DFT results

crystal & symmetry & measured & functional & result \\
\hline
NaV$_{2}$F$_{5}$ (sodium vanadium fluoride) & Imm2 & - & r²SCAN+U & calculated E$_{g}$^dir 2.05 eV \\
ReCN & P6$_{3}$mc & - & r2SCAN & net spin moment 0.00 μB/atom \\
Mg$_{2}$P$_{2}$O$_{7}$·2H$_{2}$O & Imm2 & - & r2SCAN & net spin moment 0.00 μB/atom \\
Ba$_{2}$GaSi$_{3}$ (barium gallium silicide) & R32 & - & r2SCAN & formation enthalpy -0.45 eV per atom \\
Sc$_{2}$Rh$_{3}$Ge$_{5}$ (scandium rhodium germanide) & Cmc2$_{1}$ & - & r2SCAN & formation enthalpy -0.72 eV per atom \\
Cs$_{3}$Ru$_{2}$O$_{8}$ (cesium ruthenium oxide) & R$\bar{3}$m & - & r2SCAN & formation enthalpy -1.40 eV per atom \\
Bi3CuO4Br2 & Amm2 & - & r²SCANh & calculated E$_{g}$^dir 0.76 eV; calculated density 7.91 g/cm^3 \\
Pr$_{2}$MoC$_{2}$ (praseodymium molybdenum carbide) & P4$_{2}$/mnm & volume = 17.44 Å³/atom (diffraction) & r2SCAN & cell volume per atom 18.0 A^3/atom \\
BaNi$_{2}$P$_{4}$ (barium nickel phosphide) & I4/mmm & - & PBE & calculated density 5.03 g/cm^3; energy above the convex hull of competing phases -32 meV/atom; cohesive energy (E$_{coh}$) 4.31 eV per atom; N(E$_{F}$) 0.39 per eV per atom \\
NaInTe$_{2}$ (sodium indium telluride) & I$\bar{4}$2d & NaInTe2 (I4/mcm): volume = 31.53 Å³/atom (diffraction) & r2SCAN & cell volume per atom 38.4 A^3/atom \\
AgCd$_{2}$I$_{7}$ (silver cadmium iodide) & I2$_{1}$2$_{1}$2$_{1}$ & - & PBE & net spin moment 0.00 μB/atom \\
Fe$_{3}$Cr$_{5}$O$_{12}$ (iron chromium oxide) & R3 & - & r2SCAN & formation enthalpy -2.14 eV per atom \\
double perovskite LiBa$_{2}$ReO$_{6}$ & - & - & r2SCAN & formation enthalpy -2.60 eV per atom \\
Ga(IO$_{3}$)$_{3}$ & P6$_{3}$ & volume = 14.56 Å³/atom (290 K, diffraction) & r2SCAN & cell volume per atom 14.7 A^3/atom \\
SrMnO3 & P63/mmc & - & r2SCAN & calculated density 5.17 g/cm^3; energy above the convex hull of competing phases 51 meV/atom; cohesive energy (E$_{coh}$) 5.29 eV per atom \\
orthorhombic PdS$_{2}$ & - & - & r²SCAN+rVV10 & area-normalized exfoliation energy 26.3 meV Å⁻² \\
RbZn$_{4}$As$_{3}$ (rubidium zinc arsenide) & P4/mmm & - & r2SCAN & K$_{0}$ 38 GPa \\
Rb$_{3}$La$_{2}$Ta$_{3}$O$_{12}$ (rubidium lanthanum tantalum oxide) & P1 & - & r2SCAN & net spin moment 0.00 μB/atom \\
double perovskite Ba$_{2}$EuSbO$_{6}$ & - & - & r2SCAN & reaction energy for O$_{2}$ evolution 6.54 eV per molecule; mass loss as O$_{2}$ in the first decomposition step 7.4 % \\
YbCoC$_{2}$ (ytterbium cobalt carbide) & Amm2 & - & r2SCAN & calculated band-gap energy 0.00 eV \\
LuMn$_{2}$O$_{5}$ (lutetium manganese oxide) & Pbam & - & r²SCAN+U & calculated band-gap energy 1.70 eV \\
BaSrSi$_{2}$O$_{6}$ & P2$_{1}$ & - & HSE06 & calculated band-gap energy 6.27 eV \\
PbZn$_{2}$O$_{4}$ (lead zinc oxide) & Fd$\bar{3}$m & - & r2SCAN & shear elastic modulus 40 GPa; Young's modulus 111 GPa \\
Cs$_{2}$Sn$_{2}$S$_{3}$ (cesium tin sulfide) & I$\bar{4}$ & - & r2SCAN & net spin moment 0.00 μB/atom \\